Computed values

HSE06 hybrid DFT run on ScGa2Y3N6 (Cm) finished: theoretical smallest direct gap = 2.853 eV
r2SCAN+rVV10 run on TiMoTe4 (Pmn2_1, no. 31) (remark: doubtful: it includes the strain energy of another functional's geometry) finished: formation energy = -0.43 eV/atom
PBE+U run on Sr2Mn2O5 (Pbam), +1.5% biaxial strain in the (010) plane (remark: not the ground state) finished: largest spin moment on one atom = 3.823 μB; vs experimental value: unstrained Sr2Mn2O5 (Pbam): ordered moment 3.44 μB (for Mn, 20 K, neutron powder diffraction)
GGA-PBE run on Fe4Co3 (R-3m), at 2.5 GPa finished: volume = 11.3 Å³/atom
mBJ run on CdHg3Se4 (P-43m, no. 215), (001) biaxial strain, ε∥ = -1.5%, ε⊥ = 0 finished: theoretical smallest direct gap = 0.497 eV
GGA-PBEsol run on Sc2LuAlO6 (P-6m2), +3% uniaxial strain along [0001], other dimensions held finished: mean electron effective mass = 0.59 m_e
GFN1-xTB (tight binding) run on 3R-WS2 (R3m) finished: bulk modulus = 62 GPa; vs experimental value: WS2 (P63/mmc): bulk modulus 61 GPa
rSCAN run on rubidium cadmium bromide (P6_3/mmc, no. 194) finished: volume = 34.0 Å³/atom